Calculated properties

tau-manganese aluminum (P4/mmm, no. 123) by DFT (LDA) → DOS within ~0.4 eV of E_F 0.610 states/eV per atom, electron spin polarization in an energy window around E_F -42.35 %, largest local magnetic moment (spin contribution) 2.679 μB [experiment: MnAl (τ, P4/mmm): ordered moment 1.94 μB (for Mn)]
Ga2B5As2Sb5 (R3m, no. 160) by MACE-MPA-0 (machine-learned potential) (remark: doubtful: it relaxed to a cell whose proportions differ from the given one's by over 8%; without LO-TO splitting) → highest Γ-point phonon frequency 489 1/cm
Ba4SbCl5 (Immm, no. 71), on the lattice of Ba4AsCl5 by DFT-PBEsol (remark: without LO-TO splitting) → highest Γ-point phonon frequency 187 1/cm
Li2SrSiTe4 (I-42m, no. 121), +2.4% biaxial strain in the (001) plane by DFT-HSE06 → lowest zone-center optical phonon frequency (negative if imaginary) 51.25 1/cm
AlPt2Ti2Sb (I-42d, no. 122) by DD-RSH-CAM → calculated electronic band gap 1.19 eV
NiPd4 (I4/mmm, no. 139), +2% uniaxial strain along [110] by DFT-PBEsol → volume 13.9 Å3/atom
TiZn6O8 (Fm-3m, no. 225) by rigid-ion Morse (force field) (remark: without LO-TO splitting) → highest Γ-point phonon frequency 808 1/cm
ordered Ga0.75In0.25P0.75Sb0.25 (Amm2, no. 38) by DFT-r2SCAN → volume 23.6 Å3/atom
MgGeN2 (magnesium germanium nitride) (P3m1, no. 156) by DFT-PBEsol → VRH shear modulus G 71.80 GPa, E_Hill 183.8 GPa, elastic stiffness coefficient c11 251.3 GPa, elastic stiffness coefficient c12 97.98 GPa, elastic stiffness coefficient c13 68.19 GPa
zinc-blende CdSe (F-43m), -1.2% biaxial strain in the (110) plane by DFT-PBEsol → volume 27.9 Å3/atom [experiment: unstrained CdSe (P63mc): volume 28.05 Å³/atom (diffraction)]
Zr2Co3Al (R-3m) by DFT-r2SCAN → lowest zone-center optical phonon frequency (negative if imaginary) 83.35 1/cm
AlInCaCl4F2 (C2, no. 5) by DFT-r2SCAN → ΔE_f -2.44 eV atom⁻¹
IrMo (P4/mmm, no. 123) by DFT-r2SCAN → DOS within ~0.2 eV of E_F 0.472 states/eV per atom, mean magnitude of the group velocity on the Fermi surface 7.738 10⁵ m/s, polarization-averaged intraband plasma energy 7.572 eV, intraband plasma frequency ω_p (E ∥ ab) 7.818 eV, Drude plasma energy ħω_p along the c axis 7.056 eV, orientationally averaged ρλ figure of merit 7.576 10⁻¹⁶ Ω m²
GeBi4Te7 (P-3m1), -1% biaxial strain in the (0001) plane by r2SCAN+rVV10 → volume 33.2 Å3/atom
GaInZnS4 (I-4, no. 82), on the lattice of ZnInGaSe4 by DFT-PBEsol → lowest zone-center optical phonon frequency (negative if imaginary) 88.94 1/cm, average high-frequency dielectric constant 6.071, polarization-averaged long-wavelength refractive index 2.464
CoIrZrMg (F-43m, no. 216), +1.5% biaxial strain in the (110) plane by WC → DOS within ~0.2 eV of E_F 0.369 states/eV per atom, mean magnitude of the group velocity on the Fermi surface 3.244 10⁵ m/s